compound; symmetry; case; measured; method; result
tetragonal GeSb2Se2Te2; I-4m2, No. 119; under an applied pressure of 2 GPa; -; DFT-r2SCAN; "lattice parameter along the a axis 5.865 angstrom; lattice constant c 11.17 angstrom; density 6.307 g cm⁻³; avg. NN distance r_NN 2.844 angstrom; shortest Se nearest-neighbour distance 2.753 angstrom; first-shell Se bond distance (max.) 2.933 angstrom"
tetragonal CsKNb2O6; P4/mmm, No. 123; -; -; DFT-r2SCAN; "lattice parameter along the a axis 5.744 angstrom; lattice constant c 4.054 angstrom; density 5.634 g cm⁻³; avg. NN distance r_NN 2.194 angstrom"
AuAg; R-3m; -; -; DFT-PBE; "lattice parameter along the a axis 2.943 angstrom; lattice constant c 14.27 angstrom; density 14.18 g cm⁻³; avg. NN distance r_NN 2.923 angstrom; minimum distance from Au to any other atom 2.923 angstrom"
tetragonal LaNi2Ge2; I4/mmm, No. 139; -; a = 4.187, c = 9.918 Å (CeAl2Ga2 type); DFT-PBEsol; "lattice parameter along the a axis 4.158 angstrom; lattice constant c 9.764 angstrom; density 7.899 g cm⁻³; avg. NN distance r_NN 2.532 angstrom"
Zr3NbTi4Si8; Pmm2; -; -; DFT-PBE; "lattice parameter along the a axis 3.739 angstrom; b lattice parameter 7.641 angstrom; lattice constant c 9.010 angstrom; density 5.050 g cm⁻³; avg. NN distance r_NN 2.644 angstrom; shortest Ti nearest-neighbour distance 2.592 angstrom"
rhombohedral In2Al3P3As2; R3m, No. 160; -; -; DFT-PBEsol; "lattice parameter along the a axis 4.045 angstrom; lattice constant c 49.43 angstrom; density 3.936 g cm⁻³; avg. NN distance r_NN 2.412 angstrom; shortest As nearest-neighbour distance 2.467 angstrom; first-shell As bond distance (max.) 2.627 angstrom"
orthorhombic LiNi3Cu3Sn; Amm2, No. 38; -1.6% equibiaxial strain in (100); -; DFT-r2SCAN; "lattice parameter along the a axis 4.235 angstrom; b lattice parameter 5.104 angstrom; lattice constant c 8.898 angstrom; density 8.503 g cm⁻³; avg. NN distance r_NN 2.490 angstrom; shortest Cu nearest-neighbour distance 2.465 angstrom"
ScSbSe3; Immm; at 4 GPa; -; DFT-PBE; "lattice parameter along the a axis 3.846 angstrom; b lattice parameter 5.616 angstrom; lattice constant c 21.65 angstrom; density 5.733 g cm⁻³; avg. NN distance r_NN 2.716 angstrom; mean distance d_avg of the 6 nearest atoms from the Se site 2.895 angstrom"
HfTaNbZrO8; Cmm2; -; -; DFT-r2SCAN; "lattice parameter along the a axis 6.856 angstrom; b lattice parameter 6.872 angstrom; lattice constant c 6.260 angstrom; density 7.563 g cm⁻³; avg. NN distance r_NN 2.035 angstrom; shortest Ta nearest-neighbour distance 2.010 angstrom"
hexagonal Li8GeO6; P6_3cm, No. 185; uniaxial strain ε = +4.5% along [1-100]; unstrained Li8GeO6 (P63cm): a = 5.501, c = 10.722 Å (diffraction); DFT (LDA); "lattice parameter along the a axis 5.554 angstrom; lattice constant c 10.39 angstrom; density 2.758 g cm⁻³; avg. NN distance r_NN 1.850 angstrom; shortest O nearest-neighbour distance 1.748 angstrom; first-shell O bond distance (max.) 2.262 angstrom"
1T-lithium titanium disulfide; P-3m1, No. 164; -; a = 3.455, c = 6.195 Å; DFT-PBEsol; "lattice parameter along the a axis 3.388 angstrom; lattice constant c 6.180 angstrom; density 3.215 g cm⁻³; avg. NN distance r_NN 2.469 angstrom"
wurtzite indium antimonide; P6_3mc, No. 186; -; "InSb (F-43m): density 5.775 g/cm³ (298 K); InSb (P63mc): a = 4.571, c = 7.522 Å (nanostructure, X-ray diffraction)"; DFT-PBE; "lattice parameter along the a axis 4.661 angstrom; lattice constant c 7.670 angstrom; density 5.444 g cm⁻³; avg. NN distance r_NN 2.859 angstrom"
rhombohedral SiSn; R-3m, No. 166; -; -; DFT-PBEsol; "lattice parameter along the a axis 4.241 angstrom; lattice constant c 20.70 angstrom; density 4.537 g cm⁻³; avg. NN distance r_NN 2.470 angstrom; shortest Si nearest-neighbour distance 2.344 angstrom; first-shell Si bond distance (max.) 2.597 angstrom"
W6PtPd; P4/mmm; -; -; DFT-PBE; "lattice parameter along the a axis 3.987 angstrom; lattice constant c 7.970 angstrom; density 18.41 g cm⁻³; avg. NN distance r_NN 2.816 angstrom"
CaZrSi2; Amm2; -1% biaxial strain in the (001) plane; -; DFT-PBEsol; "lattice parameter along the a axis 3.686 angstrom; b lattice parameter 4.010 angstrom; lattice constant c 10.38 angstrom; density 4.056 g cm⁻³; avg. NN distance r_NN 2.608 angstrom; shortest Zr nearest-neighbour distance 2.778 angstrom"
Na6SnWO8; P2; -1.2% biaxial strain in the (001) plane; -; DFT-PBEsol; "lattice parameter along the a axis 5.385 angstrom; b lattice parameter 6.522 angstrom; lattice constant c 5.799 angstrom; density 4.911 g cm⁻³; avg. NN distance r_NN 2.080 angstrom; shortest O nearest-neighbour distance 1.845 angstrom"
orthorhombic ZrTa2C3; Immm, No. 71; -; -; DFT-r2SCAN; "lattice parameter along the a axis 3.207 angstrom; b lattice parameter 4.545 angstrom; lattice constant c 9.632 angstrom; density 11.57 g cm⁻³; avg. NN distance r_NN 2.247 angstrom"
tetragonal Rb2PbSnBr6; P4/mmm, No. 123; -; -; DFT-PBE; "lattice parameter along the a axis 5.920 angstrom; lattice constant c 11.85 angstrom; density 3.904 g cm⁻³; avg. NN distance r_NN 3.186 angstrom"
rhombohedral Hg2NBr (bromide of Millon's base); R3m, No. 160; under an applied pressure of 2 GPa; -; PBE+D3(BJ); "lattice parameter along the a axis 3.852 angstrom; lattice constant c 21.54 angstrom; density 8.907 g cm⁻³; avg. NN distance r_NN 2.330 angstrom; shortest Br nearest-neighbour distance 2.833 angstrom; first-shell Br bond distance (max.) 2.833 angstrom"
rhombohedral NaLuS2 (sodium lutetium sulfide); R-3m, No. 166; -; a = 3.891 Å (X-ray diffraction); DFT-PBE; "lattice parameter along the a axis 3.904 angstrom; lattice constant c 20.03 angstrom; density 4.938 g cm⁻³; avg. NN distance r_NN 2.755 angstrom"
monoclinic Ge5Si3; Cm, No. 8; +1% equibiaxial strain in (001); -; DFT-r2SCAN; "lattice parameter along the a axis 14.80 angstrom; b lattice parameter 3.968 angstrom; lattice constant c 6.790 angstrom; density 4.226 g cm⁻³; avg. NN distance r_NN 2.402 angstrom; shortest Si nearest-neighbour distance 2.388 angstrom"
rhombohedral CdHgSSe; R3m, No. 160; -; -; DFT-PBEsol; "lattice parameter along the a axis 4.237 angstrom; lattice constant c 20.72 angstrom; density 6.556 g cm⁻³; avg. NN distance r_NN 2.561 angstrom"
tetragonal Fe2Pt3Ni3; P4mm, No. 99; -1.5% equibiaxial strain in (001); -; DFT-PBEsol; "lattice parameter along the a axis 3.689 angstrom; lattice constant c 7.306 angstrom; density 14.58 g cm⁻³; avg. NN distance r_NN 2.521 angstrom; shortest Pt nearest-neighbour distance 2.553 angstrom; first-shell Pt bond distance (max.) 2.755 angstrom"
orthorhombic SnSiO4; Cmmm, No. 65; +0.8% equibiaxial strain in (001); -; DFT-PBEsol; "lattice parameter along the a axis 6.329 angstrom; b lattice parameter 6.487 angstrom; lattice constant c 2.941 angstrom; density 5.798 g cm⁻³; avg. NN distance r_NN 1.851 angstrom; shortest O nearest-neighbour distance 1.785 angstrom"
Na2CdSnSe4; C2/m; -0.75% biaxial strain in the (010) plane; -; DFT-PBEsol; "lattice parameter along the a axis 13.94 angstrom; b lattice parameter 3.989 angstrom; lattice constant c 6.859 angstrom; density 5.241 g cm⁻³; avg. NN distance r_NN 2.769 angstrom; shortest Se nearest-neighbour distance 2.662 angstrom"
orthorhombic WAg; Pmma, No. 51; -; -; DFT-r2SCAN; "lattice parameter along the a axis 4.605 angstrom; b lattice parameter 2.720 angstrom; lattice constant c 5.232 angstrom; density 14.79 g cm⁻³; avg. NN distance r_NN 2.690 angstrom"
rhombohedral TaWC2; R-3m, No. 166; -; -; DFT (LDA); "lattice parameter along the a axis 3.086 angstrom; lattice constant c 15.08 angstrom; density 15.57 g cm⁻³; avg. NN distance r_NN 2.174 angstrom"
rutile HfO2; P42/mnm; -; HfO2 (phase not stated): density 10.108 g/cm³ (X-ray diffraction); DFT-PBEsol; "lattice parameter along the a axis 4.811 angstrom; lattice constant c 3.198 angstrom; density 9.444 g cm⁻³; avg. NN distance r_NN 2.076 angstrom; shortest O nearest-neighbour distance 2.076 angstrom; first-shell O bond distance (max.) 2.077 angstrom"
C15 MgCu2; -; -1.5% equibiaxial strain in (111); "unstrained MgCu2 (Fd-3m): density 5.76 g/cm³ (single crystal, 298 K); unstrained MgCu2 (cubic, Fd-3m): a = 7.044 Å"; DFT-PBEsol; "lattice parameter along the a axis 6.899 angstrom; density 6.129 g cm⁻³; avg. NN distance r_NN 2.565 angstrom; shortest Cu nearest-neighbour distance 2.417 angstrom; first-shell Cu bond distance (max.) 2.460 angstrom; ε_⊥ (normal to the (111) plane) 1.119 %"
Ge2NPO; Cc; -; -; DFT-PBEsol; "lattice parameter along the a axis 9.493 angstrom; b lattice parameter 6.199 angstrom; lattice constant c 5.606 angstrom; density 4.182 g cm⁻³; avg. NN distance r_NN 1.901 angstrom; angle between the a and c axes of the conventional cell 96.83 °"
triclinic YIn2Ga9N12; P1, No. 1; +1.5% equibiaxial strain in (010); -; DFT-PBE; "lattice parameter along the a axis 6.417 angstrom; b lattice parameter 6.649 angstrom; lattice constant c 8.667 angstrom; density 5.846 g cm⁻³; avg. NN distance r_NN 1.998 angstrom; shortest In nearest-neighbour distance 2.117 angstrom"
trigonal Al2NP; P3m1, No. 156; +0.5% equibiaxial strain in (0001); -; DFT-PBEsol; "lattice parameter along the a axis 3.474 angstrom; lattice constant c 5.760 angstrom; density 2.729 g cm⁻³; avg. NN distance r_NN 2.028 angstrom; shortest N nearest-neighbour distance 1.898 angstrom; first-shell N bond distance (max.) 2.060 angstrom"